{"compound": "K2SnZn2Te4", "space_group": "C2/m", "method": "DFT-LDA", "directionally averaged hole effective mass (harmonic mean) [m_e]": 0.442}
{"compound": "SrLa2SnO6", "space_group": "R-3", "method": "DFT-LDA", "directionally averaged hole effective mass (harmonic mean) [m_e]": 1.196}
{"compound": "ZnBeS2", "space_group": "I-42d", "method": "r²SCAN-L", "directionally averaged hole effective mass (harmonic mean) [m_e]": 0.680}
{"compound": "ZnCd2MgO4", "space_group": "Amm2", "method": "SG4", "directionally averaged hole effective mass (harmonic mean) [m_e]": 0.270}
{"compound": "AlZn2LiSe4", "space_group": "I-42m", "method": "GGA-PBEsol", "directionally averaged hole effective mass (harmonic mean) [m_e]": 0.432, "Voigt–Reuss–Hill shear modulus [GPa]": 22.83, "VRH-averaged elastic modulus E [GPa]": 59.75, "single-crystal elastic constant C11 [GPa]": 71.15, "single-crystal elastic constant C12 [GPa]": 40.39}
{"compound": "CoCsO2", "space_group": "P4/nmm", "method": "r²SCAN+SOC", "remark": "not the ground state; doubtful", "directionally averaged hole effective mass (harmonic mean) [m_e]": 1.713}
{"compound": "Y4CaBaO8", "space_group": "F-43m", "method": "r²SCAN+D3(BJ)", "directionally averaged hole effective mass (harmonic mean) [m_e]": 1.802, "highest Gamma-point phonon wavenumber of the calculated cell [cm⁻¹]": 586.2, "formation energy referenced to the Fd-3m phases of BaY2O4 and CaY2O4 [meV atom⁻¹]": 11.14}
{"compound": "ZnP2", "space_group": "Pna21", "method": "GGA-PBEsol", "directionally averaged hole effective mass (harmonic mean) [m_e]": 0.385, "Voigt–Reuss–Hill shear modulus [GPa]": 44.85, "VRH-averaged elastic modulus E [GPa]": 112.8, "highest Gamma-point phonon wavenumber of the calculated cell [cm⁻¹]": 468.4, "isotropic Poisson ratio (VRH)": 0.258, "aggregate compressional wave velocity V_P [km s⁻¹]": 6.140, "observed": "ZnP2 (P21/c): hole mass 4.27 m_e (along a, exciton reflectivity and transmission spectra); ZnP2 (P43212): shear modulus 39.3 GPa (by ultrasound, on a single crystal)"}
{"compound": "Sr4Po3S", "space_group": "Pm-3m", "method": "optB88-vdW", "directionally averaged hole effective mass (harmonic mean) [m_e]": 0.293, "Voigt–Reuss–Hill shear modulus [GPa]": 21.85, "VRH-averaged elastic modulus E [GPa]": 54.10, "highest Gamma-point phonon wavenumber of the calculated cell [cm⁻¹]": 136.7, "isotropic Poisson ratio (VRH)": 0.238, "aggregate compressional wave velocity V_P [km s⁻¹]": 3.359}
{"compound": "NbSrSbO6", "space_group": "P312", "method": "r2SCAN meta-GGA", "remark": "doubtful: two programs disagree under PBEsol", "directionally averaged hole effective mass (harmonic mean) [m_e]": 6.860}
{"compound": "AlLiCs2Cl6", "space_group": "Fm-3m", "method": "TASK", "remark": "doubtful", "directionally averaged hole effective mass (harmonic mean) [m_e]": 1.814}
{"compound": "Cd2PbRb2Te4", "space_group": "C2/m", "method": "GGA-PBEsol", "directionally averaged hole effective mass (harmonic mean) [m_e]": 0.619, "Voigt–Reuss–Hill shear modulus [GPa]": 11.45, "VRH-averaged elastic modulus E [GPa]": 29.01, "isotropic Poisson ratio (VRH)": 0.267, "aggregate compressional wave velocity V_P [km s⁻¹]": 2.504}
{"compound": "Zn3CaMgO5", "space_group": "Imm2", "method": "GGA-PBEsol", "directionally averaged hole effective mass (harmonic mean) [m_e]": 2.021}
{"compound": "LuTaO4", "space_group": "I-4m2", "method": "SCAN", "directionally averaged hole effective mass (harmonic mean) [m_e]": 2.564}
{"compound": "HfZnO3", "space_group": "R3c", "method": "SCAN+rVV10", "directionally averaged hole effective mass (harmonic mean) [m_e]": 2.868}
{"compound": "Sn2ZrSSe5", "space_group": "P3m1", "method": "rVV10", "directionally averaged hole effective mass (harmonic mean) [m_e]": 0.575, "Voigt–Reuss–Hill shear modulus [GPa]": 18.21, "VRH-averaged elastic modulus E [GPa]": 46.48, "single-crystal elastic constant C11 [GPa]": 101.5, "single-crystal elastic constant C12 [GPa]": 27.08}
{"compound": "Y2MgSiN4", "space_group": "I-42m", "method": "r²SCAN+D3(BJ)-ATM", "directionally averaged hole effective mass (harmonic mean) [m_e]": 1.531}
{"compound": "KCaSb", "space_group": "P4/nmm", "method": "MVS", "remark": "doubtful", "directionally averaged hole effective mass (harmonic mean) [m_e]": 2.210}
{"compound": "W2Sr2BaO9", "space_group": "R3m", "method": "SOGGA11", "remark": "doubtful", "directionally averaged hole effective mass (harmonic mean) [m_e]": 1.692}
{"compound": "Mg2CuInSe4", "space_group": "I-42m", "method": "r2SCAN meta-GGA", "directionally averaged hole effective mass (harmonic mean) [m_e]": 0.519}
{"compound": "Pb2TiO6", "space_group": "P-31m", "method": "GGA-PBEsol", "directionally averaged hole effective mass (harmonic mean) [m_e]": 0.657, "Voigt–Reuss–Hill shear modulus [GPa]": 76.88, "VRH-averaged elastic modulus E [GPa]": 200.2, "single-crystal elastic constant C11 [GPa]": 286.0, "single-crystal elastic constant C12 [GPa]": 149.2}
{"compound": "GaBP2", "space_group": "P-4m2", "method": "mBJ", "directionally averaged hole effective mass (harmonic mean) [m_e]": 0.303}
{"compound": "Hg2MgCl6", "space_group": "C2/m", "method": "TASK", "remark": "doubtful", "directionally averaged hole effective mass (harmonic mean) [m_e]": 2.250}
{"compound": "GaIrBe4", "space_group": "F-43m", "method": "r2SCAN meta-GGA", "directionally averaged hole effective mass (harmonic mean) [m_e]": 0.211}